Simulation summary

AuAg2Bi2 (Cmce, orthorhombic) | MS2 | electronic density of states near the Fermi level (within about 0.2 eV) 0.398 states/eV per atom
ordered Mg0.5Cd0.5F2 (Cmmm, orthorhombic), under biaxial strain of -1.5% in the (010) plane | HSE | theoretical band gap 6.5 eV
AgCd (P4/mmm, tetragonal) | LDA | atomic volume 17 Å^3/atom; vs experimental value: AgCd (Pm-3m): volume 18.46 Å³/atom (diffraction)
Cd2SnGeO6 (R3, rhombohedral), external pressure of 8 GPa | GGA-PBE | atomic volume 11 Å^3/atom
willemite-II Si3N4 (I-43d) | MACE-MPA-0 (machine-learned potential) | G_Hill 152.8 GPa | VRH-averaged elastic modulus E 383.0 GPa | ΔE relative to P63/m 118.9 meV atom⁻¹; vs experimental value: Si3N4 (phase not stated): shear modulus 126 GPa, Young's modulus 300 GPa (ceramic, hot pressed)
Pb2HfNbO6 (P4/mmm, tetragonal), ordered P4/mmm structure with 67% unlike-atom pairs | revTPSS | electronic density of states near the Fermi level (within about 0.4 eV) 0.396 states/eV per atom
WMo2Re2S10, 2D sheet, ε_biax = +1.2% in plane | AM05 | E_vac − E_VBM 4.7 eV
ordered Ge0.5Si2.5N4 (R-3m, rhombohedral) | HSE06@PBE | theoretical band gap 3.7 eV
ordered Cd0.5Hg0.5Te (P-4m2, tetragonal) | GGA-PBEsol | theoretical density 6.898 g cm⁻³ | nearest-neighbor distance averaged over all atoms 2.807 angstrom | cell parameter a 4.594 angstrom | c 6.482 angstrom | average Te-site bond length (4 nearest neighbors) 2.811 angstrom
InScGaAlSe6 (R3, rhombohedral) | SevenNet-0 (machine-learned potential) | lowest Γ-point phonon frequency excluding acoustic modes (imaginary reported as negative) 48.18 1/cm
SnPbZrTiO6 (Pmm2, orthorhombic) | GGA-PBEsol | formation energy per atom -2.4 eV/atom
ordered W0.75Mo0.25O3 (P4/mmm, tetragonal) | GGA-PBEsol | theoretical band gap 0.2 eV